Q: What does DFT-PBEsol give for BaRhAgAs2 (I-4m2) ((001)-plane biaxial strain: -3%)?
A: The volume is 21.6 Å³ per atom.

Q: What does MACE-MPA-0 (machine-learned potential) give for HgCdSeTe (P3m1)?
A: The isotropic shear modulus μ (Hill approximation) is 12.97 GPa, the Young's modulus E in the Hill approximation is 34.80 GPa, the elastic stiffness coefficient c11 is 55.38 GPa, the elastic stiffness coefficient c12 is 30.74 GPa, the elastic stiffness coefficient c13 is 23.80 GPa and the elastic stiffness coefficient c33 is 62.15 GPa.

Task: estimate the DFT-PBEsol result for PbSrTi2O6 (Fm-3m).
Answer: calculated electronic band gap 1.91 eV
As measured, Pb0.5Sr0.5TiO3 (alloy) has an optical gap of 3.55 eV (film).

Task: estimate the HSE06@PBE result for K2SrSnBr6 (P4/m) (at 4 GPa).
Answer: calculated smallest direct gap 2.004 eV

Q: What does DFT-r2SCAN give for PdAu (Imma)?
A: The ΔEf is -0.09 eV/atom.

Task: estimate the DFT-PBE result for VPtPd2Si4 (Pm).
Answer: volume 14.8 Å³ per atom

Task: estimate the DFT-r2SCAN result for Sc2ZnSi (P4/mmm) (at 6 GPa).
Answer: N(E) within ~0.2 eV of EF 0.554 states/eV per atom and average vF 3.231 10⁵ m/s

Q: What does DFT-HSE06 give for SnGe2Te3 (P-3m1)?
A: The calculated smallest direct gap is 0.330 eV.

Task: estimate the DFT-PBEsol result for Cd2Zn3S3Se2 (R3m).
Answer: ΔEf -0.66 eV/atom

Q: What does DFT-PBE give for ordered InSb0.5As0.5 (P-4m2) ((001)-plane biaxial strain: +2%)?
A: The a-axis length is 4.630 angstrom, the c lattice constant is 6.268 angstrom, the calculated density is 5.270 g/cc, the mean distance to the closest neighbouring atom is 2.768 angstrom, the shortest Sb nearest-neighbour distance is 2.855 angstrom and the maximum first-shell Sb–neighbour separation r_max is 2.855 angstrom.

Task: estimate the DFT-PBE result for Hf5SiN8 (F-43m).
Answer: volume 12.5 Å³ per atom

Task: estimate the MS2 result for ordered Ga0.5Al0.5P (P3m1) (remark: doubtful: the k-points may have missed a band edge, or a crossing of bands).
Answer: electron band mass 0.32 m_0

Task: estimate the DFT-PBEsol result for CoCuIn2 (P-6m2) (at 6 GPa).
Answer: volume 15.5 Å³ per atom

Q: What does DFT-PBE give for ordered Sn0.5Si0.5O2 (P6_3)?
A: The calculated density is 2.944 g/cc, the mean distance to the closest neighbouring atom is 1.681 angstrom, the a-axis length is 5.391 angstrom, the c lattice constant is 9.447 angstrom and the mean distance d_avg of the 4 nearest atoms from the Sn site is 1.945 angstrom.

Q: What does DFT-PBEsol give for Li6O2ClBr (P4/mmm) ((001) biaxial strain, ε∥ = +2%, ε⊥ = 0) (remark: without LO-TO splitting)?
A: The highest Γ-point phonon frequency is 561 cm-1.

Q: What does PET-OMat-S+D3(BJ) (machine-learned potential) give for zincblende HfC (uniaxial strain ∥ [001]: +1.5%)?
A: The E(ε) − E(0) is 0.793 meV atom⁻¹ and the applied uniaxial stress (σ > 0 for tension) is 1.242 GPa.

Task: estimate the DFT-PBE result for chalcopyrite CuGaTe2 ((001) biaxial strain, ε∥ = +1.6%, ε⊥ = 0) (remark: doubtful: the gap is so narrow that the bands may be crossed or inverted).
Answer: calculated smallest direct gap 0.024 eV
When unstrained CuGaTe2 (chalcopyrite, I-42d) is measured, the band gap is 1.24 eV.

Q: What does DFT (LDA) give for In2Ga2AlN5 (R3m)?
A: The calculated electronic band gap is 0.93 eV.

Q: What does SevenNet-l3i5 (machine-learned potential) give for TiTaW (Imma) (-3.6% uniaxial strain along [001])?
A: The volume is 16.9 Å³ per atom.

Q: What does DFT-r2SCAN give for scheelite SrWO4?
A: The volume is 14.8 Å³ per atom.

Q: What does DFT-PBEsol give for perite PbBiO2Cl ((100)-plane biaxial strain: -2%)?
A: The a-axis length is 5.669 angstrom, the b is 12.00 angstrom, the c lattice constant is 5.457 angstrom, the calculated density is 8.653 g/cc, the mean distance to the closest neighbouring atom is 2.453 angstrom and the shortest Cl nearest-neighbour distance is 3.188 angstrom.
Experimentally, PbBiO2Cl (Cmcm) has a = 5.627, b = 12.425, c = 5.575 Å (diffraction, on the paper's own axes). Experimentally, unstrained PbBiO2Cl (perite, Cmcm) has a density of 8.16 g/cm³.

Task: estimate the DFT-PBEsol result for PtNi7Ge2Si6 (Pm).
Answer: a-axis length 5.224 angstrom, b 3.384 angstrom, c lattice constant 11.36 angstrom, calculated density 7.604 g/cc, mean distance to the closest neighbouring atom 2.297 angstrom and lattice angle β of the conventional cell 90.16 deg

Task: estimate the PBE+D3(BJ) result for ZrCl3 (P6_3/mcm) ((10-10) biaxial strain, ε∥ = -3.6%, ε⊥ = 0).
Answer: mean distance to the closest neighbouring atom 2.523 angstrom, shortest Zr nearest-neighbour distance 2.519 angstrom and maximum first-shell Zr–neighbour separation r_max 2.527 angstrom

Q: What does WC give for SnP (I4mm) (-1% biaxial strain in the (001) plane)?
A: The N(E) within ~0.2 eV of EF is 0.242 states/eV per atom, the average vF is 13.78 10⁵ m/s, the E(ε) − E(0) is 3.030 meV atom⁻¹ and the mean biaxial stress (tension positive) is -2.183 GPa.